Sr3CaSe4 (space group Pm-3m), +3.38% shear strain between [110] and [001] by GGA-PBEsol (remark: without LO-TO splitting) → maximum zone-center phonon frequency (no LO-TO splitting) 162 cm-1
Sr₂ZrTiO₆ (space group P4/mmm) by evGW0@PBEsol → theoretical minimum vertical band gap 4.500 eV, median optical transition energy 9.989 eV
Ru₂Co₂Ag (space group I4mm) by PBEsol+SOC (remark: doubtful) → total magnetic moment per atom 0.2 Bohr magnetons per atom
La4SeS3O4 (space group Cm), at 4 GPa by LAK (remark: doubtful) → hole effective mass (harmonic mean over directions) 0.896 m0
Ti4Ir2Co (space group R-3m) by r²SCAN → formation energy from the elements -0.7 eV/atom
SrCd₄Ge₃ (space group P4/mmm) by MACE-MPA-0 (machine-learned potential) (remark: without LO-TO splitting) → maximum zone-center phonon frequency (no LO-TO splitting) 209 cm-1
ScAg₂SbS₄ (space group P2/m) by GGA-PBEsol → wavenumber of the lowest-lying optical phonon at the Brillouin zone centre (negative if imaginary) 26.63 cm-1, strong optical absorption onset E_onset at 10 μm⁻¹ 1.313 eV, reflectivity at 589 nm 46.92 %, n(589 nm) 4.332, extinction coefficient at 589 nm 2.053, n(193 nm) 1.446
MgTiFe4 (space group F-43m), +1% uniaxial strain along [111], other dimensions held by r²SCAN+rVV10 (remark: doubtful) → total magnetic moment per atom 1.2 Bohr magnetons per atom
ZrTaRu2 (space group P4/mmm), -1.2% uniaxial strain along [100] by PET-OMat-S (machine-learned potential) → strain-induced change in total energy 1.638 meV per atom, stress along the uniaxial loading direction (positive for tension) -2.667 GPa
C₁₆H₄F₁₀N₄ (space group P1̄), at 2 GPa by r²SCAN+rVV10 → cell volume per atom 9 Å³ per atom [lab value: C16H4F10N4 (P-1) at ambient pressure: volume = 10.82 Å³/atom (100 K, diffraction)]
Li₅CuO₂Te (space group P4/mmm) by GGA-PBEsol (remark: without LO-TO splitting) → maximum zone-center phonon frequency (no LO-TO splitting) 645 cm-1
CoRu₂PdGe₄ (space group Pm) by r²SCAN (remark: doubtful: it includes the strain energy of another functional's geometry) → formation energy from the elements -0.3 eV/atom
LaTaO4 (space group I41/a), at 20 GPa by HSE → theoretical minimum vertical band gap 6.295 eV
Co₃AlS₄ (space group I4̄2m) by BLYP → electronic DOS in a window of about ±0.2 eV centered on the Fermi energy 0.734 states/eV per atom, spin polarization near the Fermi level -2.29 %, largest on-site spin moment 1.968 μB
HgScAlSe2Te2 (space group C2) by r²SCAN → cell volume per atom 32 Å³ per atom
In3Ag2Co2Sb3 (space group P3m1), at 4 GPa by r²SCAN → electronic DOS in a window of about ±0.2 eV centered on the Fermi energy 0.470 states/eV per atom